Calculated properties

With DFT-HSE06, we obtain for a neutral Se monovacancy (site 2 of 5) in Zn₃Cd₃SSe₅ (P3m1) (calculated in a cell of 36 atoms) a computed gap between filled and empty levels of 1.622 eV.

Calculations on Sn-site Al (site 1 of 2) in Sn₂TiZr₂Se₁₀ (P3m1) (1 of 6 replaced) with MS1 yield a computed gap between filled and empty levels of 0.000 eV.

Calculations on BaSi₂ (P4₃32) with r²SCAN+D3(BJ) yield a computed gap between filled and empty levels of 0.168 eV.

With HISS, we obtain for a neutral Ge vacancy (6-fold site) in SnGe3Si2N8 (C2/m) (28-atom cell) a computed gap between filled and empty levels of 0.110 eV, a net spin moment of the cell of 4 μB and a largest spin moment on one atom of 0.593 μB.

With DFT (LDA), we obtain for Pb substituting for Sn in MgTl2SnTe4 (I-42m) (1 in 4) a computed gap between filled and empty levels of 0.160 eV.

Calculations on a neutral Ge self-interstitial in PtGeTe (P2₁3) (calculated in a cell of 24 atoms) with DFT-HSE06 yield a computed gap between filled and empty levels of 0.000 eV.

Calculations on Sn substituting for In (site 2 of 4) in In4GaAlSb6 (P3m1) (25% Sn) with DFT-HSE06 yield a computed gap between filled and empty levels of 0.000 eV.

With r²SCAN+D3(BJ), we obtain for a neutral Nb-on-Ta antisite defect (site 2 of 2) in Nb₂TaP₃ (Cm) (calculated in a cell of 48 atoms) a computed gap between filled and empty levels of 0.000 eV.

With LDA+U, we obtain for AgUBa₃S₆ (R3̄c) a computed gap between filled and empty levels of 1.263 eV.

With DFT-HSE06, we obtain for MoWS2Te2 (P-6m2) a computed gap between filled and empty levels of 0.092 eV.

Calculations on Sn-site Sb in SnPbS₂ (R3̄m) (1 of 7 replaced) with r²SCAN+rVV10 yield a computed gap between filled and empty levels of 0.000 eV.

With DFT (LDA), we obtain for SbSe (P-3m1) a computed gap between filled and empty levels of 0.000 eV.

With r²SCAN+rVV10, we obtain for Si substituting for Sb in Sn2Sb2Se5 (P-3m1) (1 in 8) a computed gap between filled and empty levels of 0.000 eV.

Calculations on Se-site Zn (site 2 of 2) in gamma-GaSe (R3m) (1 of 14 replaced) with HSE06+D3(BJ) yield a computed gap between filled and empty levels of 0.770 eV, a net spin moment of the cell of 2 μB and a largest spin moment on one atom of 0.221 μB.

With r²SCAN+D3(BJ), we obtain for Pd substituting for Mg in MgSiO3 post-perovskite (Cmcm) (1 in 12) a computed gap between filled and empty levels of 1.611 eV.

Calculations on Nb-site Cd in NbAs (I4₁md) (1 of 18 replaced) with DFT-HSE06 yield a computed gap between filled and empty levels of 0.000 eV.

Calculations on Cu-site Sc in anti-ReO3 Cu₃N (1 of 24 replaced) with DFT (LDA) (remark: doubtful: the moment doesn't fit the electron count, so bands are partly filled on this k-mesh) yield a computed gap between filled and empty levels of 0.000 eV.

With DFT-HSE06, we obtain for BiNiGd (F4̄3m) a computed gap between filled and empty levels of 0.193 eV and a largest spin moment on one atom of 7.099 μB.

Calculations on a neutral S monovacancy (6-fold site) in Sb₂STe₂ (Cm) (calculated in a cell of 30 atoms) with rev-vdW-DF2 yield a computed gap between filled and empty levels of 0.042 eV.

Calculations on Ti-site vanadium in TiNaCsO₃ (Cmcm) (1 of 8 replaced) with r²SCAN+D3(BJ) yield a computed gap between filled and empty levels of 1.632 eV.

With DFT-HSE06, we obtain for Co-site Cu in SnCoF₆ (R3̄) (1 of 4 replaced) a computed gap between filled and empty levels of 2.731 eV, a net spin moment of the cell of 10 μB and a largest spin moment on one atom of 2.793 μB.

With MS1, we obtain for Sb2Se (P-3m1) a computed gap between filled and empty levels of 0.000 eV.

With DFT (LDA), we obtain for As-site P in Sn₂As₂Te₅ (P3̄m1) (P doping level: 25%) a computed gap between filled and empty levels of 0.068 eV.

Calculations on Co-site Al in ε-CoSi (Al doping level: 6.25%) with DFT-HSE06 yield a computed gap between filled and empty levels of 0.000 eV.

Calculations on C substituting for N (6-fold site) in Mg3MnN3 (Cmcm) (1 in 12) with MVS yield a computed gap between filled and empty levels of 0.031 eV.

Calculations on Ga-site P (6-fold site) in beta-Ga₂O₃ (1 of 16 replaced) with HSE12 yield a computed gap between filled and empty levels of 2.658 eV.

Calculations on Te-site As (next to 4 Hg) in ordered Hg₀.₇₅Zn₀.₂₅Se₀.₅Te₀.₅ (Pm) (1 of 8 replaced) with DFT-PBEsol yield a computed gap between filled and empty levels of 0.000 eV.

With DD-RSH-CAM, we obtain for Ta substituting for Y (site 2 of 2) in YInO3 (P63cm) (1 in 6) a computed gap between filled and empty levels of 0.000 eV.

Calculations on Ga-site Ge in GaLaOSe₂ (Pca2₁) (1 of 8 replaced) with DD-r²SCANH yield a computed gap between filled and empty levels of 1.187 eV, a net spin moment of the cell of 1 μB and a largest spin moment on one atom of 0.178 μB.

Calculations on PdTiSi (Pnma) with HISS yield a computed gap between filled and empty levels of 0.000 eV.

With vdW-DF-cx, we obtain for Ta3Al2C (P4132) a computed gap between filled and empty levels of 0.000 eV.

Calculations on chalcocyanite (CuSO₄) with HSE12s (remark: not the ground state) yield a computed gap between filled and empty levels of 5.149 eV and a largest spin moment on one atom of 0.867 μB. Measurements on it find an ordered moment of 1 μB (powder, for Cu, neutron diffraction).